GeSi3 in P3m1, +1.5% biaxial strain in the (0001) plane
functional: CHGNet 0.3.0 (machine-learned potential)
average volume per atom: 21.5 Å³ per atom

Y$_{3}$Al$_{5}$N$_{8}$ in Cm, No. 8
functional: PBEsol
average distance from the Y site to its 4 nearest neighbors: 2.201 angstrom

cubic perovskite SrZrO$_{3}$
functional: GW (G₀W₀@PBE)
calculated electronic band gap: 4.95 eV

TiSi3O8 in P3
functional: SevenNet-l3i5 (machine-learned potential)
formation energy per atom: -2.84 eV per atom

B2 NiTi in Pm$\bar{3}$m, No. 221
functional: MEAM (force field)
K$_{0}$: 142 GPa
experiment: bulk modulus 140 GPa (B2)

Cd$_{3}$HgZn$_{2}$S$_{6}$ in Cm, No. 8
functional: PBE
formation energy per atom: -0.58 eV per atom

C$_{2}$Si in P3m1, No. 156, -1.2% biaxial strain in the (0001) plane
functional: CHGNet 0.3.0 (machine-learned potential)
remark: without LO-TO splitting
highest-frequency Γ mode without LO–TO splitting: 966 cm^-1

GeSi$_{3}$O$_{8}$ in C2/m, No. 12, +0.8% biaxial strain in the (001) plane
functional: PBEsol
electron band mass: 0.41 m0

WMoSi$_{4}$ in C2/m, No. 12, -1.5% uniaxial strain along [001]
functional: PET-MAD-S 1.6 (machine-learned potential)
average volume per atom: 13.2 Å³ per atom

cubic SrSnO3 in Pm-3m
functional: CHGNet 0.3.0 (machine-learned potential)
average volume per atom: 13.9 Å³ per atom
experiment: SrSnO3 (Pnma): volume 13.07 Å³/atom (diffraction)

CaMgZn$_{4}$As$_{4}$ in P2/m, No. 10
functional: mBJ
electron band mass: 0.31 m0

TaVO$_{5}$ in C2/m, No. 12, -1% biaxial strain in the (001) plane
functional: PBE
first-shell Ta bond distance (max.): 2.176 angstrom
lattice strain perpendicular to the (001) planes: 1.463 %

HfTaNb2N4 in P4/mmm
functional: PBEsol
formation energy per atom: -1.37 eV per atom

In$_{2}$GaSb$_{2}$Bi in Imm2, No. 44
functional: MACE-MPA-0 (machine-learned potential)
remark: without LO-TO splitting
highest-frequency Γ mode without LO–TO splitting: 185 cm^-1

Co$_{2}$PdPt in P2$_{1}$/m, No. 11, on the lattice of Co2PdNi
functional: optB88-vdW
average DOS within approximately ±0.2 eV of the Fermi level: 1.014 states/eV per atom
spin polarization near the Fermi level: -54.56 %
largest local magnetic moment (spin contribution): 1.706 μB

AgO in P2$_{1}$/c, No. 14, -0.8% biaxial strain in the (001) plane
functional: mBJ
remark: doubtful: the k-points may have missed a band edge, or a crossing of bands
calculated direct gap E$_{g}$,dir: 0.336 eV